Computed values

MS2 run on LiZrIrSi (F-43m) finished: calculated Eg (direct) = 2.154 eV
DFT-HSE06 run on In2AuTi (P4/mmm) finished: bulk modulus K = 108 GPa
TM run on RbBrF6 (R-3m), +3% biaxial strain parallel to (10-10), zero out-of-plane strain finished: calculated energy gap = 3.79 eV
PET-OMAD-S (machine-learned potential) run on MgCs2SiS4 (I-42m) finished: bulk modulus K = 25 GPa
HISS run on Al6RuTi (P4/mmm) (remark: without LO-TO splitting) finished: top zone-centre optical mode = 396 cm^-1
DFT-r2SCAN run on V4Mo3 (R-3m) finished: electrical resistivity at 300 K = 13.8 micro-ohm cm
DFT-r2SCAN run on HfSiC2 (P3m1) finished: a-axis length = 3.365 angstrom, unit cell dimension c = 5.339 angstrom, volumetric mass density = 7.314 g cm⁻³, avg. NN distance rNN = 1.946 angstrom, shortest Hf–neighbor distance in the first coordination shell = 2.077 angstrom, maximum distance from Hf to its first-shell neighbors = 2.231 angstrom
DFT-r2SCAN run on Ba2IrH5 (I4mm), on the lattice of Sr2IrH5 finished: avg. NN distance rNN = 1.948 angstrom, average distance from the Ba site to its 10 nearest neighbors = 2.714 angstrom
DFT-HSE06 run on ErTeF (P4/nmm) finished: calculated energy gap = 0.00 eV
DFT (LDA) run on BiIn2SbSe4 (P2/m) finished: V/N = 26.0 Å3/atom
DFT-HSE06 run on Sn2Ir2Cu (C2/m) finished: V/N = 17.7 Å3/atom
DFT-HSE06 run on GaIn2P3 (P3m1), -2.25% biaxial strain parallel to (0001), zero out-of-plane strain finished: calculated energy gap = 1.60 eV
DFT-r2SCAN run on Hf3N4 (R-3m) finished: a-axis length = 3.395 angstrom, unit cell dimension c = 25.24 angstrom, volumetric mass density = 11.70 g cm⁻³, avg. NN distance rNN = 2.129 angstrom; vs experimental value: Hf3N4 (cubic (c-Hf3N4), I-43d): density 13.06 g/cm³
HSE06+D3(BJ) run on Hf2SnS2Se4 (C2) finished: V/N = 23.6 Å3/atom
DFT-PBEsol run on AlYO3 (Pnma), -0.8% equibiaxial strain in (001) finished: V/N = 10.0 Å3/atom; vs experimental value: unstrained AlYO3 (P63/mmc): volume 12.34 Å³/atom (diffraction)
DFT-r2SCAN run on BiCu4In4Sb3 (P-43m) (remark: doubtful) finished: electronic density of states near the Fermi level (within about 0.4 eV) = 0.460 states/eV per atom